First-principles data

- titanium vanadium niobium oxide TiV<sub>2</sub>NbO<sub>8</sub> (#35): AM05 calculated E<sub>gap</sub> 0.00 eV
- scandium zinc tin oxide Sc<sub>2</sub>ZnSnO<sub>6</sub> (#187), at 8 GPa: PBE calculated E<sub>gap</sub> 0.39 eV
- Mn3Ni2AgP3 (Amm2), -0.8% biaxial strain in the (001) plane: PBEsol calculated E<sub>gap</sub> 0.00 eV
- GeSiO4 (C2221): HSE06@PBE calculated E<sub>gap</sub> 6.09 eV
- IrPdNi6Si8 (Pm): LAK calculated E<sub>gap</sub> 0.00 eV
- LiCuO2 (C2/m): GW (G0W0 from LDA) calculated E<sub>gap</sub> 1.68 eV
- monoclinic Cd<sub>3</sub>TeO<sub>6</sub>, -1% biaxial strain in the (001) plane: RPBE calculated E<sub>gap</sub> 0.74 eV
- W2MoO9 (Cmmm), -2% uniaxial strain along [100]: PBE calculated E<sub>gap</sub> 0.26 eV
- InB2N2Sb (P3m1): r²SCAN+rVV10 calculated E<sub>gap</sub> 0.00 eV
- hafnium vanadium nitride Hf<sub>2</sub>VN<sub>3</sub> (#11), spins ferromagnetic: PBEsol calculated E<sub>gap</sub> 0.00 eV
- MgTiO3 (R3c), on the lattice of MgSiO3: HSEsol calculated E<sub>gap</sub> 5.30 eV [observed: unstrained MgTiO3 (R-3): band gap 3.7 eV (298 K)]
- wurtzite LiBr: GW (G0W0 from PBE) calculated E<sub>gap</sub> 7.57 eV [observed: LiBr (Fm-3m): band gap 7.6 eV]